We ran HSEsol on GaMo2C MAX phase (+2% biaxial strain in the (0001) plane) and found that its lowest optical phonon at the zone centre (negative if imaginary) is 87.96 cm⁻¹.
We ran HSE12s on ZrSc2N3 (Immm, orthorhombic) (-1% uniaxial strain along [010]) (remark: without LO-TO splitting) and found that its highest zone-center phonon is 570 cm-1.
We ran hybrid DFT (HSE06) on VSb2 (I4/mcm) (-1% biaxial strain in the (110) plane) and found that its volume is 19.2 Å³/atom. In experiments on unstrained VSb2 (I4/mcm), the volume is 20.18 Å³/atom (293 K, diffraction).
When SnGe4 (R3m, rhombohedral) (+0.8% uniaxial strain along [0001]) is calculated with DFT (r2SCAN), the volume is 25.4 Å³/atom.